Simulation summary

1. ordered Mo0.25W0.75 [R-3m, rhombohedral]: revPBE density of states within about 0.4 eV of the Fermi energy 0.504 states/eV per atom
2. Ag1 Ba1 Bi1 [P6_3/mmc, hexagonal]: r²SCAN average volume per atom 33.5 Å^3/atom; vs experimental value: volume = 32.17 Å³/atom (293 K, diffraction)
3. K1 La1 O6 Sn2 [P4/mmm, tetragonal]: MACE-MPA-0+D3(BJ) (machine-learned potential) average volume per atom 13.6 Å^3/atom
4. SnPb [P4/mmm], 1 + 1 superlattice: LDA orientationally averaged unscreened plasma frequency 8.850 eV, free-carrier plasma energy in the ab plane 9.065 eV, unscreened plasma frequency along c 8.404 eV, mean ρ0 × λ over crystal directions 8.342 10⁻¹⁶ Ω m², basal-plane ρλ 8.029 10⁻¹⁶ Ω m², ρ0λ along c 9.047 10⁻¹⁶ Ω m²